Computed values

Experiment gives unstrained MnTe2 (Pa-3) an ordered moment of 4.28 μB (for Mn, at 4 K). When MnTe$_2$ in Pa$\bar{3}$ (lattice parameters set to RuTe$_2$ values) is calculated with DFT (PBEsol), the density of states within about 0.4 eV of the Fermi energy is 0.912 states/eV per atom, the spin polarisation near the Fermi level is -36.14 % and the maximum spin magnetic moment on a single atom is 2.855 μB.

We ran DFT (PBEsol) on CrN in I4/mmm (applied [100]–[001] shear of +2.4%) and found that its calculated bandgap is 0.00 eV.